DFT results

When fcc Ca is calculated with r2SCAN+D4, the longitudinal speed of sound is 4.51 km/s, the transverse speed of sound is 2.40 km/s and the Debye temperature is 219 K. In the lab, it shows a longitudinal speed of sound of 4180 m/s (fcc (A1), 348 K), a transverse speed of sound of 2210 m/s (fcc (A1), 348 K) and a Debye temperature of 230 K (fcc, low-temperature value).
When B1 LiF is calculated with r2SCAN+D4, the longitudinal speed of sound is 7.59 km/s, the transverse speed of sound is 4.65 km/s and the Debye temperature is 766 K. In experiments on it, the longitudinal speed of sound is 7.149 km/s (NaCl structure, polycrystal, derived from elastic constants and density, VRH average), the transverse speed of sound is 4.301 km/s (rock salt, 295 K, adiabatic, Hill average from single-crystal constants, ultrasonic pulse) and the Debye temperature is 700 K (273 K, from elastic constants).